DFT results

Measurements on unstrained LiTaO3 (R3c) find a band gap of 4.5 eV (UV absorption edge).
Task: estimate the optB88-vdW result for LiNbO3-type LiTaO3 (uniaxial ε_[0001] = +3%, ε⊥ = 0).
Answer: calculated band gap 3.9 eV

Q: What does DD-r²SCANH give for CaSc2SnO6 in No. 146 (in the CaY2SnO6 lattice)?
A: The calculated band gap is 5.7 eV.

Q: What does HISS give for VTe2 in No. 164?
A: The calculated band gap is 0.0 eV.

Task: estimate the LDA result for Zr2OS in P63/mmc.
Answer: calculated band gap 0.0 eV

Task: estimate the MS-B86bl result for AgAs3O6 in P2/m.
Answer: calculated band gap 0.0 eV

Q: What does HSEsol give for TiInSeS in No. 160 (in the ZrInSeS lattice)?
A: The calculated band gap is 0.0 eV.

Experiment gives unstrained PbO (phase not stated) a band gap of 2.8 eV.
Task: estimate the HISS result for PbO in No. 87 (strained +3.6% in shear between [100] and [001]) (remark: doubtful: the k-points may have missed a band edge, or a crossing of bands).
Answer: calculated band gap 2.4 eV

Task: estimate the r²SCAN result for Y2O2Te in No. 139.
Answer: calculated band gap 1.4 eV

Q: What does HSE06+D3 give for SeS in No. 1?
A: The calculated band gap is 2.7 eV.

Q: What does DD-r²SCANH give for Al2SiSe in I-42d?
A: The calculated band gap is 2.0 eV.

When In0.5Al0.5N (alloy, wurtzite, P63mc) is measured, the optical gap is 2.56 eV (film, sputtered on sapphire, degenerate n-type 10^20-10^21 cm-3, Burstein-Moss shifted).
Task: estimate the DD-RSH-CAM result for ordered In0.5Al0.5N in No. 160 (-1.6% isotropic strain within the (10-10) plane).
Answer: calculated band gap 2.2 eV

Task: estimate the HSE06 result for ScGa2N3 in No. 71 (in the ScIn2N3 lattice).
Answer: calculated band gap 1.3 eV

Task: estimate the HSE06 result for Lu2C3N6 in No. 12.
Answer: calculated band gap 3.6 eV

Q: What does SCAN0 give for ordered Ga0.5Al0.5P0.5As0.5 in No. 160 (-2% uniaxial deformation along [0001])?
A: The calculated band gap is 2.8 eV.

Task: estimate the PBEsol result for Rb2TlI3 in No. 71 (-1.5% isotropic strain within the (001) plane).
Answer: calculated band gap 3.2 eV

Task: estimate the TPSSh result for Cs2HgGeS4 in No. 5 (in the Cs2HgSnS4 lattice).
Answer: calculated band gap 2.8 eV

Q: What does PBEsol+D3(BJ) give for CH4 in No. 217 (under 1 GPa pressure)?
A: The calculated band gap is 7.9 eV.

Q: What does HSE06 give for YPt3P in No. 99 (-2% isotropic strain within the (001) plane)?
A: The calculated band gap is 0.0 eV.

Q: What does TPSSh give for Cs3AuSeS in R3c?
A: The calculated band gap is 3.0 eV.

Q: What does vdW-DF2 give for TiZr2 in No. 139 (in the HfZr2 lattice)?
A: The calculated band gap is 0.0 eV.

Q: What does HSE06 give for ordered ZnSiP0.5Sb1.5 in No. 5?
A: The calculated band gap is 1.3 eV.

Q: What does r²SCAN0 give for CaSnSe2 in R-3m?
A: The calculated band gap is 2.2 eV.

Q: What does HSE06 give for GaGe in No. 36?
A: The calculated band gap is 0.0 eV.

In the lab, MgTiO3 (R-3) shows a band gap of 3.7 eV (298 K).
Q: What does GW (G₀W₀@HSE06) give for LiNbO3-type MgTiO3?
A: The calculated band gap is 5.9 eV.